compound; symmetry; case; functional; computed smallest direct gap [eV]; measured
wurtzite GaN; P63mc; -1.5% uniaxial strain along [0001], other dimensions held; r2SCAN; 2.407; unstrained GaN (2H, P63mc): band gap = 3.4 eV
hexagonal Li3Sb; P63/mmc; -; PBE+D3; 1.842; Li3Sb (Fm-3m): smallest direct gap = 3.1 eV (film, optical)